Computed values

formula, space group, case, method, mean atomic volume [Å³ per atom], experiment
TaVN2, P-6, +0.75% uniaxial strain along [1-100], SevenNet-0 (machine-learned potential), 10.6, -
PtRhMo2, "Pmm2, #25", (100)-plane biaxial strain: -0.8%, MACE-MPA-0 (machine-learned potential), 14.9, -
In2GaAlSb4, Fmm2, -, PBE, 33.2, -
RbLuSe2, R-3m, -1.5% uniaxial strain along [0001], SevenNet-0+D3(BJ) (machine-learned potential), 28.7, "unstrained RbLuSe2 (R-3m): volume = 29.06 Å³/atom (153 K, diffraction)"